First-principles data

TeSe3O8 [Ama2], -3% uniaxial strain along [010]; HSE06+D3(BJ); lowest Γ-point phonon frequency excluding acoustic modes (imaginary reported as negative) 28.13 cm^-1
LaPt₂ScZn [I4̄m2], -3% biaxial strain in the (001) plane; rMS-RPBEl; average DOS within approximately ±0.2 eV of the Fermi level 0.642 states/eV per atom; E(ε) − E(0) 17.36 meV atom⁻¹; average in-plane stress (σxx + σyy)/2 (tensile > 0) -4.439 GPa
CdS [R3m]; PBEsol; calculated minimum vertical band gap 1.037 eV; vs measured: CdS (P63mc): band gap = 2.42 eV
Ba₃Lu₄O₉ [R32], +5.4% shear strain between [11-20] and [1-100]; DSH; calculated E_gap 6.0 eV; vs measured: unstrained Ba3Lu4O9 (R3): band gap = 5.64 eV (powder, diffuse reflectance)
Na₃O₈P₂Sc [C2/m]; M08-SO; calculated E_gap 9.5 eV
GeO₈Zn₆ [Fm3̄m]; PBEsol (remark: doubtful); direction-averaged optical dielectric constant 4.764; n_avg (long-wavelength limit, mean over directions) 2.183
Cl₂H₅N [Imm2], at 2 GPa; HSE06+D3; calculated minimum vertical band gap 7.175 eV
Cu2NiSn [P4/mmm]; PBEsol; cell volume per atom 13 Å³/atom; vs measured: Cu2NiSn (Fm-3m): volume = 13.26 Å³/atom (diffraction)